## Ruddlesden–Popper Cs$_{3}$Cd$_{2}$Cl$_{7}$
r2SCAN meta-GGA results
computed band-gap energy: 3.15 eV
experiment: Cs3Cd2Cl7 (Ruddlesden-Popper n=2, I4/mmm): optical gap 4.7 eV (nanostructure, diffuse reflectance UV-vis)

## SnSi3Ge6 (Cm), at 2 GPa
MGGAC results
computed band-gap energy: 0.98 eV

## Cd$_{3}$HgSb$_{4}$P$_{4}$ (R3m)
HISS results
computed band-gap energy: 0.00 eV

## Ca4LaB3O10 (Cm), at 10 GPa
evGW0@r2SCAN results
computed band-gap energy: 7.39 eV